Simulation summary

According to PBE+D3(BJ), AlB3N4 (Imm2) has a theoretical E_gap of 2.28 eV.
At the GFN1-xTB (tight binding) level, NbMo3S8 (Pmm2) (+2.4% biaxial strain in the (010) plane, other dimensions held) (remark: doubtful: it relaxed to a cell whose proportions differ from the given one's by over 8%) shows a theoretical E_gap of 0.00 eV.
At the WC level, Ni2AgInBi (P3m1, no. 156) shows a theoretical E_gap of 0.00 eV.
At the GGA-PBE level, Ta2N2PCl (Pc, no. 7) (+1% biaxial strain in the (010) plane) shows a theoretical E_gap of 0.00 eV.
According to RPBE, Ba3C (P6_3/mcm, no. 193) (+1% biaxial strain in the (0001) plane) has a theoretical E_gap of 0.00 eV.
At the r²SCAN level, an isolated sheet of ordered GaSe0.5S0.5 shows a theoretical E_gap of 2.65 eV.
According to r²SCAN, ZrSiO4 (F-43m) has a theoretical E_gap of 5.47 eV. In experiments on ZrSiO4 (I41/amd), the band gap is 7.1 eV (estimate from synchrotron-excited luminescence spectra).
According to LDA, PtSiCSn (P3m1, no. 156) (-0.75% biaxial strain in the (0001) plane) has a theoretical E_gap of 0.00 eV.
At the HSE06@PBE level, β-GaS (+0.75% uniaxial strain along [1-100]) shows a theoretical E_gap of 2.18 eV. As measured, unstrained GaS (P63/mmc) has a band gap of 2.5 eV.
According to PW91, PbCdSeTe (R3m) (+2.4% biaxial strain in the (10-10) plane, other dimensions held) (remark: doubtful: the gap is so narrow that the bands may be crossed or inverted) has a theoretical E_gap of 0.08 eV.
According to LDA, ordered Sn0.125Si0.875C (Pm, no. 6) has a theoretical E_gap of 1.48 eV.
At the revPBE level, Cu6InSn (P4/mmm, no. 123) shows a theoretical E_gap of 0.00 eV.
At the WC level, ordered Si0.5Ge0.5 (P3m1, no. 156) (-0.75% biaxial strain in the (0001) plane) shows a theoretical E_gap of 0.44 eV. Experimentally, Si0.5Ge0.5 (alloy, amorphous) has an optical gap of 1.45 eV (film, hydrogenated a-Si,Ge:H, about 50 at.% Ge, glow discharge, Tauc plot).
According to LDA, Cu3Se2Te (P3m1, no. 156) (+1% biaxial strain in the (0001) plane) has a theoretical E_gap of 0.00 eV.
According to GGA-PBEsol, Fe7Co4Ni3 (P4/mmm, no. 123) (at 4 GPa) has a theoretical E_gap of 0.00 eV.
According to rSCAN, GaBNSb (P3m1) has a theoretical E_gap of 0.00 eV.
At the GGA-PBE level, LaNbO4 (Cmmm, no. 65) shows a theoretical E_gap of 2.01 eV. In the lab, LaNbO4 (C2/c) shows an optical gap of 4.35 eV (from a fit that allows for excitons, at an unstated temperature, by diffuse reflectance, on a powder).
At the HSE level, 1T-SnSe2 shows a theoretical E_gap of 0.99 eV. Measurements on it find a band gap of 0.97 eV (trigonal, indirect).
At the GGA-PBEsol level, MgTe (F-43m, no. 216) shows a theoretical E_gap of 2.37 eV. In experiments on MgTe (F-43m), the band gap is 3.5 eV (quoted in the Experimental column of Table 1).
According to GGA-PBE, sphalerite-type CdSe (on the lattice of HgSe) has a theoretical E_gap of 0.40 eV. Measurements on unstrained CdSe (zincblende, F-43m) find a band gap of 1.7 eV (300 K).
According to HSE, rock-salt NaBr (Fm-3m, no. 225) has a theoretical E_gap of 5.27 eV. Experimentally, NaBr (Fm-3m) has an optical gap of 6.7 eV (lowest absorption peak).
At the HSE level, an isolated sheet of GeBi2Te4 (+2% uniaxial strain along a shortest lattice vector, other dimensions held) shows a theoretical E_gap of 1.25 eV.
According to LDA, PbSiC2 (P-4m2, no. 115) has a theoretical E_gap of 0.99 eV.
At the GW (G0W0 from PBE) level, ice VIII (H2O) (+0.5% biaxial strain in the (001) plane) shows a theoretical E_gap of 8.59 eV. When unstrained H2O (ice, P63/mmc) is measured, the optical gap is 7.4 eV (ultraviolet absorption edge).
According to PBE0, TiSiC2 (P3m1, no. 156) has a theoretical E_gap of 2.18 eV.
According to PW91, ScSn3Si4 (Pm-3m) (+1.5% biaxial strain in the (001) plane) has a theoretical E_gap of 0.00 eV.
At the GGA-PBEsol level, TiPdSi2 (Pmc2_1, no. 26) (-1.2% uniaxial strain along [001]) shows a theoretical E_gap of 0.00 eV.
At the LDA level, RuIrSe4 (P2/m) shows a theoretical E_gap of 0.00 eV.
According to TPSS, AuBS2 (P3m1, no. 156) has a theoretical E_gap of 0.19 eV.
According to WC, anti-rutile Ti2N has a theoretical E_gap of 0.00 eV.
At the GW (G0W0 from PBEsol) level, 2H-ZnSe shows a theoretical E_gap of 2.36 eV. Experiment gives it a band gap of 2.8 eV (wurtzite).
At the HSE06@PBE level, HfWO5 (I4mm, no. 107) shows a theoretical E_gap of 3.30 eV.